## MoWSSe3 (space group P3m1), As_Se (site 3 of 3), 1 in 12
PBE+D3(BJ) results
lattice constant a: 3.249 Å
lattice constant c: 12.42 Å
mean distance from the doped site to its 3 nearest neighbours: 2.519 Å
change in volume per atom: -0.952 %

## Y2Al3N5 (space group R-3m)
DFT-PBEsol results
lattice constant a: 3.127 Å
lattice constant c: 37.83 Å

## sylvanite AuAgTe4
DFT-PBEsol results
lattice constant a: 8.849 Å
lattice constant b: 4.366 Å
lattice constant c: 10.11 Å
measured: b = 4.478 Å (X-ray structure refinement, on the paper's own axes)

## InGa2PAs2 (space group Imm2)
DFT-PBEsol results
lattice constant a: 4.037 Å
lattice constant b: 4.053 Å
lattice constant c: 17.26 Å
density: 5.117 g/cm³
mean distance to the nearest neighbour: 2.448 Å
shortest distance between two atoms: 2.395 Å